DFT results

| Formula | Space group | System | experiment | Theory | Bulk modulus [GPa] |
|---|---|---|---|---|---|
| CsHgF3 | Pm-3m | on the lattice of CsPbF3 | - | PBEsol | 24 |
| In₃Ca₂As₃ | P4mm, No. 99 | - | - | SevenNet-l3i5 (machine-learned potential) | 22 |
| Li₃IrN | Pm-3m, No. 221 | - | - | SevenNet-0 (machine-learned potential) | 37 |
| Bi₂Al₄AsSb | P-42m, No. 111 | - | - | PBEsol | 52 |
| Hg₃Cd₃S₅Se | P3m1, No. 156 | - | - | Stillinger-Weber (force field) | 62 |
| MnFe2Ni3 | P4/mmm | - | - | MEAM (force field) | 173 |
| Ca₂SbF | P4/mmm, No. 123 | - | - | RPBE | 46 |
| PbBaSO₆ | F-43m, No. 216 | - | - | LDA | 113 |
| Co₄IrSi₁₀ | I4/mmm, No. 139 | - | - | MACE-MPA-0 (machine-learned potential) | 180 |
| Ge₃Sn | Cm, No. 8 | - | - | GFN1-xTB (tight binding) | 68 |
| elemental silicon | Ia-3, No. 206 | - | bulk modulus = 117 GPa (Si-III (bc8), pressure derivative fixed at 5, compression) | PBEsol | 92 |
| YTiFe2Co2 | Imm2 | - | - | MACE-MPA-0 (machine-learned potential) | 124 |
| YZn | R-3m | - | YZn (Pm-3m): bulk modulus = 64.2 GPa (single crystal, from single-crystal elastic constants) | PET-OMAD-S (machine-learned potential) | 50 |
| Zn₂STe | R3m, No. 160 | - | - | PBE | 53 |
| scandium orthoniobate | P2₁, No. 4 | - | - | PBEsol | 198 |
| Ni₂CoFeB₄ | Pm, No. 6 | - | - | SevenNet-l3i5 (machine-learned potential) | 262 |